Experiment gives WNiO4 (monoclinic wolframite, P2/c) a highest zone-centre phonon of 892 cm⁻¹ (single crystal, 300 K, polarized Raman scattering). Within r²SCAN, WNiO4 [P-1] (remark: not the ground state; without LO-TO splitting) is found to have a highest zone-center phonon frequency of 876 cm-1. Within rVV10, PtHfSSe3 [P3m1] (at 1.5 GPa) (remark: without LO-TO splitting) is found to have a highest zone-center phonon frequency of 288 cm-1. Within HSE06, Ga3CuSb2Se2 [P-4m2] (remark: without LO-TO splitting) is found to have a highest zone-center phonon frequency of 250 cm-1. Within MACE-MPA-0 (machine-learned potential), Nb2MoAu2 [I4/mmm] (remark: without LO-TO splitting) is found to have a highest zone-center phonon frequency of 173 cm-1. Within HSE06, BNbO4 [I-4] (on the lattice of BVO4) (remark: without LO-TO splitting) is found to have a highest zone-center phonon frequency of 1086 cm-1. MgHgSe2 [R-3m] was studied in SG4 (remark: without LO-TO splitting), where its highest zone-center phonon frequency equals 251 cm-1. Within HSE06, LaBa2S3 [P-3m1] (remark: without LO-TO splitting) is found to have a highest zone-center phonon frequency of 235 cm-1. RbF2 [I4/mmm] (+3% uniaxial strain along [100]) was studied in SevenNet-l3i5 (machine-learned potential) (remark: without LO-TO splitting), where its highest zone-center phonon frequency equals 432 cm-1. Within r²SCAN, In2ZrF6 [C2/m] (-1% uniaxial strain along [100]) (remark: without LO-TO splitting) is found to have a highest zone-center phonon frequency of 580 cm-1. TiNbCN [P-6m2] was studied in GGA-PBEsol (remark: without LO-TO splitting), where its highest zone-center phonon frequency equals 648 cm-1. Within rVV10, BiRhI6 [C2] (remark: without LO-TO splitting) is found to have a highest zone-center phonon frequency of 188 cm-1. Within HSE06, OsSc2Zn3 [P4/mmm] (remark: without LO-TO splitting) is found to have a highest zone-center phonon frequency of 325 cm-1. AsF3 [Cmcm] was studied in HSE06+D3 (remark: without LO-TO splitting), where its highest zone-center phonon frequency equals 685 cm-1. GeTe3 [P4/mmm] was studied in SevenNet-0 (machine-learned potential) (remark: without LO-TO splitting), where its highest zone-center phonon frequency equals 56 cm-1. As measured, ZnSe (zinc blende, F-43m) has a highest zone-centre phonon of 205 cm⁻¹ (powder, 300 K, Raman scattering). Within GGA-PBEsol, ZnSe [R3m] (remark: without LO-TO splitting) is found to have a highest zone-center phonon frequency of 235 cm-1. Within GGA-PBEsol, TlCdCsF4 [I4mm] (on the lattice of CsMgTlF4) (remark: without LO-TO splitting) is found to have a highest zone-center phonon frequency of 606 cm-1.